Q: What does PET-OMat-S (machine-learned potential) give for rhombohedral In₄PAs₂Sb (space group R3m) (ε_biax = -0.75% in the (0001) plane)?
A: The strain energy is 0.988 meV per atom and the avg. in-plane stress (+ = tension) is -0.698 GPa.

Q: What does r2SCAN+rVV10 give for Co3Pd2Ni3 (space group Pm)?
A: The magnetization M is 1.10 Bohr magnetons per atom.

Task: estimate the PET-OMat-S (machine-learned potential) result for HfNbSi2 (space group R-3m).
Answer: ΔHf -0.40 eV atom⁻¹

Q: What does HSE06@PBE give for hexagonal magnesium iodide (space group P6₃mc)?
A: The computed Eg is 4.30 eV.

Q: What does GFN1-xTB (tight binding) give for Bi6TeSe5 (space group P3m1)?
A: The isotropic shear modulus μ (Hill approximation) is 19.12 GPa, the E_VRH is 51.80 GPa, the elastic tensor component C11 is 91.38 GPa, the elastic tensor component C12 is 46.76 GPa, the elastic tensor component C13 is 49.13 GPa and the elastic tensor component C33 is 67.72 GPa.

Q: What does SCAN give for TaWCSi (space group C2/m) (-1.2% biaxial strain in the (001) plane)?
A: The electronic DOS in a window of about ±0.2 eV centered on the Fermi energy is 0.343 states/eV per atom, the strain energy is 6.263 meV per atom and the avg. in-plane stress (+ = tension) is -6.564 GPa.

Q: What does PBE give for rock-salt MgS (space group Fm-3m) (at 2.5 GPa) (remark: without LO-TO splitting)?
A: The highest optical phonon frequency at Γ is 248 1/cm.
In the lab, MgS (Fm-3m) at ambient pressure shows a highest zone-centre phonon of 240 cm⁻¹ (infrared spectroscopy).

Task: estimate the PBE result for Ti2NbTaSi4 (space group Pmmm).
Answer: electronic DOS in a window of about ±0.2 eV centered on the Fermi energy 0.536 states/eV per atom